Simulation summary

Hf5S2Se8 in P-3m1, P-3m1 order with 10% unlike pairs by WC (remark: doubtful: it includes the strain energy of another functional's geometry) → energy relative to the P3m1 ordering -0.180 meV/atom
1T-tungsten disulphide by r²SCAN+rVV10 → calculated band gap Eg 0.0 eV; vs expt.: WS2 (2H, P63/mmc): band gap = 1.4 eV (bulk, indirect)
MnFe2Co in Cmmm, +1.5% biaxial strain in the (100) plane by MEAM (force field) → strain energy Es 2.580 meV/atom, average in-plane normal stress (+ tensile, − compressive) 2.393 GPa
PbGa2O4 in Cc, -0.75% biaxial strain in the (001) plane by DFT-LDA (remark: doubtful) → electron band mass 1.09 m0
theta-CuGa2 in P4/mmm, +1.5% biaxial strain in the (001) plane by DFT (PBEsol) → wavenumber of the lowest-lying optical phonon at the Brillouin zone centre (negative if imaginary) 59.14 cm-1
monoclinic MnSb2S4 in C2/m, +0.75% biaxial strain in the (001) plane by rev-vdW-DF2 → largest atomic spin magnetic moment 4.199 Bohr magnetons, strain energy Es 0.629 meV/atom, average in-plane normal stress (+ tensile, − compressive) 0.638 GPa
GaAl2P3 in P3m1 by GFN1-xTB (tight binding) → average volume per atom 22 Å³/atom
TaReS2Se2 in P3m1 by PBE+D3(BJ) → a-axis lattice constant 3.313 Å, unit-cell edge length c 11.96 Å, calculated density 8.609 g/cm³, average nearest-neighbor distance 2.468 Å
B1 niobium(IV) carbide by PW91+SOC → N(E) within ~0.2 eV of EF 0.354 states/eV per atom, average band velocity magnitude at EF 8.202 10⁵ m/s
2H-WSe2 in P63/mmc by rev-vdW-DF2 → Voigt–Reuss–Hill shear modulus 37.71 GPa, Hill-averaged Young's modulus 90.60 GPa, C11 191.5 GPa, C12 38.06 GPa, C13 11.44 GPa; vs expt.: WSe2 (P63/mmc): Young's modulus = 258.6 GPa (monolayer)
ZrSSe, ultrathin sheet, +1% biaxial strain in its plane by optB86b-vdW → strain energy Es 1.991 meV/atom, average in-plane stress σ2D (+ tensile, − compressive) 0.842 N/m
rhombohedral potassium niobium oxide, +1% biaxial strain in the (0001) plane by DFT (PBE) → strain perpendicular to the (0001) plane -0.411 %
Ca2Br3Cl in Pm, +2.4% uniaxial strain along [001], other dimensions held by MACE-MPA-0 (machine-learned potential) → strain energy Es 1.865 meV/atom, σ_uniaxial (tensile > 0) 0.752 GPa
anatase-type stannic oxide in I41/amd, on the lattice of ZrO2 by revPBE → calculated band gap Eg 1.1 eV; vs expt.: unstrained SnO2 (P42/mnm): band gap = 3.5 eV (approximate)
InB5N4P2 in Cm by rev-vdW-DF2 → average volume per atom 12 Å³/atom
CaCdZnS3 in P3m1, +2% biaxial strain in the (0001) plane by PET-OMat-S (machine-learned potential) → average volume per atom 26 Å³/atom
KLaZr2O6 in Amm2 by MACE-MPA-0 (machine-learned potential) → wavenumber of the lowest-lying optical phonon at the Brillouin zone centre (negative if imaginary) -34.93 cm-1
Ta2Mo4Co7 in R3m by MACE-MPA-0 (machine-learned potential) → enthalpy of formation -0.1 eV per atom
CsYO2 in P63/mmc, at 1.5 GPa by DFT (PBE) → calculated Eg (direct) 3.115 eV
MnCo3PtNi3 in P-4m2 by vdW-DF-cx → N(E) within ~0.2 eV of EF 1.507 states/eV per atom, spin polarization around the Fermi energy -20.94 %, largest atomic spin magnetic moment 2.642 Bohr magnetons
lonsdaleite elemental silicon by SCAN → calculated band gap Eg 0.7 eV; vs expt.: band gap = 1.2 eV (4-layer polytype, optical transmission)
GaAl5P3As3 in P3m1, at 4 GPa by DFT (PBEsol) → calculated band gap Eg 1.1 eV
RbAlSiO4 in P63, +3% uniaxial strain along [11-20], other dimensions held by PET-OMAD-S+D3(BJ) (machine-learned potential) → strain energy Es 3.986 meV/atom, σ_uniaxial (tensile > 0) 2.884 GPa
MgNiO2 in P3m1 by MACE-MPA-0 (machine-learned potential) → average volume per atom 10 Å³/atom
ZnO (zinc(II) oxide) in F-43m, +1.5% biaxial strain in the (111) plane by DFT-LDA → average volume per atom 12 Å³/atom; vs expt.: unstrained ZnO (P63mc): volume = 11.90 Å³/atom (293 K, diffraction)
TiNbCN in P4/mmm by DFT (PBE) → N(E) within ~0.2 eV of EF 0.392 states/eV per atom, average band velocity magnitude at EF 7.042 10⁵ m/s
MnNi2 in P-3m1 by DFT-LDA → bulk modulus B0 282 GPa
NbWS3Se in P3m1, +2.4% biaxial strain in the (0001) plane by GFN1-xTB (tight binding) → average volume per atom 18 Å³/atom
CsSrF3 (cesium strontium trifluoride) in Pm-3m by PBE+D4 → calculated band gap Eg 6.2 eV
GeSiC2 in P-4m2, -0.75% biaxial strain in the (001) plane by DFT (PBE) → electron band mass 0.31 m0
YSc2In2N5 in Imm2 by DFT (PBE) → average volume per atom 13 Å³/atom
BeS2 in Cccm by SCAN → average volume per atom 21 Å³/atom